Simulation summary

Compound & Symmetry & System & expt. & Functional & Remark & Highest Γ-point phonon frequency [1/cm] \\
\hline
GaIn$_2$Sc$_3$N$_6$ & P3m1 & - & - & r2SCAN meta-GGA & without LO-TO splitting & 682 \\
TaLaCa$_2$O$_6$ & R$\bar{3}$ & - & - & r2SCAN meta-GGA & without LO-TO splitting & 764 \\
Ti4ZnInO2 & P-6m2 & - & - & DFT (PBEsol) & without LO-TO splitting & 497 \\
ordered HfSe$_{0.5}$S$_{0.5}$ & Imma & - & - & HSE06 hybrid DFT & without LO-TO splitting & 316 \\
InGa2BAs4 & Pm & - & - & DFT (PBEsol) & without LO-TO splitting & 549 \\
Ti6HfAl & P-6m2 & - & - & MACE-MPA-0 (machine-learned potential) & without LO-TO splitting & 221 \\
CuZnIn & F-43m & - & - & r2SCAN meta-GGA & without LO-TO splitting & 183 \\
GaAgMg$_2$Te$_4$ & I$\bar{4}$2m & +1.5% [001] uniaxial strain & - & AM05 & without LO-TO splitting & 271 \\
PdFe$_2$ & Fd$\bar{3}$m & - & - & PET-OMat-S (machine-learned potential) & without LO-TO splitting & 351 \\
PtHfGe$_2$ & P4/nmm & fixed HfCoGe$_2$ cell & - & HSE06 hybrid DFT & without LO-TO splitting & 251 \\
Na2InBiIBr5 & P1 & - & - & DFT (PBEsol) & without LO-TO splitting & 156 \\
V$_3$NbIr$_4$ & I4/mmm & - & - & r2SCAN meta-GGA & without LO-TO splitting & 272 \\
ordered In$_{0.5}$Al$_{0.5}$Bi & R3m & fixed InAlSb$_2$ cell & - & r2SCAN meta-GGA & without LO-TO splitting & 317 \\
CdCu$_2$GeS$_4$ & I$\bar{4}$2m & - & CdCu2GeS4 (Pmn21): highest zone-centre phonon = 388 cm⁻¹ (powder, 295 K, micro-Raman) & r2SCAN meta-GGA & without LO-TO splitting & 375 \\
Ga3AlPAs3 & Amm2 & -0.75% biaxial strain in the (001) plane & - & GFN1-xTB (tight binding) & without LO-TO splitting & 334 \\
InSe & C2/m & -4.5% [001] uniaxial strain & unstrained InSe (gamma (layered), R3m): highest zone-centre phonon = 227 cm⁻¹ (Raman) & r2SCAN+D3(BJ) & doubtful: it relaxed to a cell whose proportions differ from the given one's by over 8%; without LO-TO splitting & 219 \\
Na2In2OSe3 & C2 & on the lattice of Na2Ga2OSe3 & - & DFT (PBEsol) & without LO-TO splitting & 550 \\
MoP & Cmcm & - & MoP (P-6m2): highest zone-centre phonon = 409 cm⁻¹ (single crystal, Raman at room temperature) & DFT (PBEsol) & without LO-TO splitting & 440 \\
InGa2AlSb2As2 & Cm & -3% uniaxial strain along [001] & - & DFT (PBEsol) & without LO-TO splitting & 345 \\
27R-SiC & R3m & - & SiC (3C (zinc blende), F-43m): highest zone-centre phonon = 797.5 cm⁻¹ (292 K, FTIR reflectance) & DFT (PBEsol) & without LO-TO splitting & 940 \\
LaPt2As2 & I4/mmm & - & - & DFT (PBEsol) & without LO-TO splitting & 217 \\
Bi$_3$Rb$_3$Te$_2$SSe$_3$ & Cm & - & - & HSE06 hybrid DFT & without LO-TO splitting & 214 \\
Fe3Al & Fm-3m & +3.6% biaxial strain in the (111) plane & - & DFT (PBEsol) & without LO-TO splitting & 372 \\
BiAgSrBa & F$\bar{4}$3m & - & - & GAM & without LO-TO splitting & 95 \\